Computed values

Fe2O3 (space group P3_121) by GGA-PBE → cell volume per atom 14 Å³ per atom; vs experiment: Fe2O3 (R-3c): volume 10.06 Å³/atom (diffraction)
MgAgAu (space group P6_3/mmc) by r²SCAN → E_f -0.4 eV per atom
UScAl4 (space group F-43m) by GGA-PBE → E_f -0.2 eV per atom
WTeO6 (space group R-3) by r²SCAN → theoretical E_gap 2.4 eV
BrF2 (space group C2) by r2SCAN+rVV10 → ρ_calc 3.40 g cm⁻³, decomposition energy ΔEd (compound minus competing phases) 60 meV/atom, crystal binding energy relative to isolated atoms 1.88 eV per atom
CeRu3B2 (space group P6/mmm) by GGA-PBE → ρ_calc 9.67 g cm⁻³, decomposition energy ΔEd (compound minus competing phases) -25 meV/atom, crystal binding energy relative to isolated atoms 6.68 eV per atom, total DOS at the Fermi energy 0.72 per eV per atom
AgNbSe2 (space group P6_3mc) by r2SCAN+rVV10 → ρ_calc 7.28 g cm⁻³, decomposition energy ΔEd (compound minus competing phases) 71 meV/atom, crystal binding energy relative to isolated atoms 4.50 eV per atom
Lu3Pt4 (space group R-3) by r²SCAN → ρ_calc 16.05 g cm⁻³, decomposition energy ΔEd (compound minus competing phases) -19 meV/atom, crystal binding energy relative to isolated atoms 6.43 eV per atom, total DOS at the Fermi energy 0.33 per eV per atom
Ba3SeF4 (space group R-3m) by r2SCANh → theoretical Eg^dir 4.13 eV, ρ_calc 4.95 g cm⁻³, decomposition energy ΔEd (compound minus competing phases) 24 meV/atom
Rb2HgBeF6 (space group Fm-3m) by r²SCAN → ρ_calc 5.91 g cm⁻³, decomposition energy ΔEd (compound minus competing phases) 154 meV/atom, crystal binding energy relative to isolated atoms 3.75 eV per atom
MnFeSn4 (space group I422) by r²SCAN → maximum local moment m_max 3.41 Bohr magnetons, Js 0.00 T, absolute spin polarisation at the Fermi level 0.0 %, energy by which FM order is favored over the best competing order -54 meV per magnetic atom
Ca3Sb2 (space group I-4), no spin by r2SCAN+rVV10 → ρ_calc 3.84 g cm⁻³, crystal binding energy relative to isolated atoms 3.57 eV per atom
Na2Cu5S5 (space group P3m1) by r²SCAN → cell volume per atom 17 Å³ per atom
TaRe2B (space group Cmcm) by GGA-PBE → ρ_calc 17.68 g cm⁻³, decomposition energy ΔEd (compound minus competing phases) 22 meV/atom, crystal binding energy relative to isolated atoms 7.93 eV per atom, total DOS at the Fermi energy 0.30 per eV per atom
K3Co3GeO8 (space group P-4) by r2SCAN+U (remark: the magnetic order is undecided) → magnetization M 0.3 μB per atom
W3Tc (space group Pm-3n) by GGA-PBE → E_f 0.1 eV per atom
Cr2VO5 (space group P-1), transition: Curie by PBE force theorem → θCW (magnetic force theorem) 122 K
FeOF (space group P1) by r2SCAN+U → cell volume per atom 11 Å³ per atom
CaV2O6 (space group C2/m), no spin by r²SCAN → ρ_calc 3.57 g cm⁻³, crystal binding energy relative to isolated atoms 5.97 eV per atom
SbBrF2 (space group C2) by PBE+D3 → E_f -1.7 eV per atom
Rb3CrF6 (space group Fm-3m) by GGA-PBEsol → frontier d-band width W 0.12 eV, largest transfer integral within the frontier d-band manifold 0.013 eV, spread of the on-site energies of the frontier d orbitals 0.00 eV
NaLaTe2 (space group P-3m1) by r²SCAN → cell volume per atom 35 Å³ per atom
Cd2(CN2)F2 (space group P2/m) by HSE → theoretical E_gap 3.3 eV
Pa3VSb5 (space group P6_3/mcm) by r2SCAN+rVV10 → E_f -0.6 eV per atom